Computed values

We ran HSE06 on NaLiBe2P2(11-20) in P-3m1, #164 (d_slab = 3.6 Å) and found that its ionization potential is 4.63 eV.
When Sr2Sn3O8(110) in C2/m, #12 (d_slab = 16.7 Å) is calculated with HSE06, the ionization potential is 6.46 eV.
We ran HSEsol on the (010) surface of Sc2AlNbO7 in Cm (13.3 Å film) and found that its ionization potential is 7.36 eV.
We ran LAK on Cu2SiSeTe2(100) in Cmc2_1, #36 (d_slab = 12.2 Å) and found that its ionization potential is 4.57 eV.
When W2MoVO8(010) in Cmm2, #35 (d_slab = 6.8 Å) is calculated with HSE06, the ionization potential is 5.73 eV.
We ran LDA on InGaPSb(11-20) in P3m1, #156 (d_slab = 8.4 Å) and found that its ionization potential is 4.98 eV.
When BaSrSbI(11-20) in R3m, #160 (d_slab = 7.3 Å) is calculated with HSE06, the ionization potential is 3.55 eV.
We ran HSE06 on ZrS2(100) in P2_1/m, #11 (d_slab = 19.2 Å) and found that its ionization potential is 6.60 eV. As measured, ZrS2 (P-3m1) has an ionisation energy of 6.9 eV (single crystal, (001) face, photoemission threshold).
We ran r2SCAN on monoclinic GdNbO4(110) (d_slab = 9.6 Å) and found that its ionization potential is 5.45 eV.
When BaAl2S4(100) in I422, #97 (d_slab = 11.5 Å) is calculated with LDA, the ionization potential is 6.28 eV.
We ran HSE06 on BaSrCrO4(100) in P2_1/m, #11 (d_slab = 11.1 Å) and found that its ionization potential is 4.56 eV.
When InSbSe2(10-10) in R-3m, #166 (d_slab = 9.6 Å) is calculated with HSE06, the ionization potential is 4.45 eV.
When a freestanding sheet of Sn2PtS6 in C2/m, #12 (2-layer-thick film) is calculated with rVV10, the ionization potential is 6.46 eV.
We ran HSE06+D3 on a freestanding sheet of PdP2S6 in C2, #5 (1L nanosheet) and found that its ionization potential is 6.77 eV.
When Co_{Rh} in a sheet of RhAlCl6 (1 of 4 replaced) is calculated with GAM, the ionization potential is 6.97 eV.
When SnGe3Se3Te(010) in Cm, #8 (d_slab = 6.1 Å) is calculated with PBEsol, the ionization potential is 4.71 eV.
When MgHg2Te3(010) in Imm2, #44 (d_slab = 13.8 Å) is calculated with PBEsol+D3(BJ), the ionization potential is 5.26 eV.
When a film, in (11-20) orientation, of SrCuAs (ca. 8 Å thick, in the ordered crystal's own setting) is calculated with r2SCAN, the ionization potential is 3.29 eV.
When Mg2Zn3Te5(100) in I-4m2, #119 (d_slab = 8.8 Å) is calculated with r2SCAN, the ionization potential is 5.70 eV.
When SrAs(11-20) in P-6m2, #187 (d_slab = 12.0 Å) is calculated with HSE06 (remark: doubtful: this k-mesh is coarse for a metal), the ionization potential is 2.80 eV.
We ran r2SCAN on BaCF(010) in C2/m, #12 (d_slab = 8.7 Å) and found that its ionization potential is 4.23 eV.
We ran HSE06 on a film, in (100) orientation, of CuGa2AsTe2 (thickness ≈ 10 Å, indices referred to the ordered cell, P substituted for the outermost As) and found that its ionization potential is 4.40 eV.
When the (100) surface of Hg2ZnTe3 in I-4m2 (6.7 Å film) is calculated with r²SCAN+D3(BJ), the ionization potential is 5.08 eV.
We ran PBEsol on CdAlSbS(11-20) in R3m, #160 (d_slab = 8.5 Å) and found that its ionization potential is 5.30 eV.
When the (11-20) surface of BaPdO3 in P63mc (8.5 Å film) is calculated with r²SCAN+rVV10, the ionization potential is 5.19 eV.
We ran PBEsol on the (110) surface of RbAgC2 in P4/mmm (12.6 Å film) and found that its ionization potential is 5.03 eV.
When a freestanding sheet of HfP2O6F2 in P-3m1, #164 (1L nanosheet) is calculated with LDA, the ionization potential is 8.21 eV.
We ran PBEsol on V_{Mo}^{0} in a sheet of WMoS4 (24-atom supercell) and found that its ionization potential is 5.65 eV.
We ran PBEsol on the (100) surface of Ga2Al3Sb5 in I-4m2 (4.3 Å film) and found that its ionization potential is 5.06 eV.
We ran HISS on RbTlCdSe2(010) in C2/m, #12 (d_slab = 4.4 Å) and found that its ionization potential is 4.51 eV.
When a film, in (010) orientation, of ScAlO3 (ca. 8 Å thick, in the ordered crystal's own setting) is calculated with PBEsol, the ionization potential is 5.46 eV.
We ran mTASK on MgCd2S2Se(100) in Imm2, #44 (d_slab = 10.4 Å) and found that its ionization potential is 6.27 eV.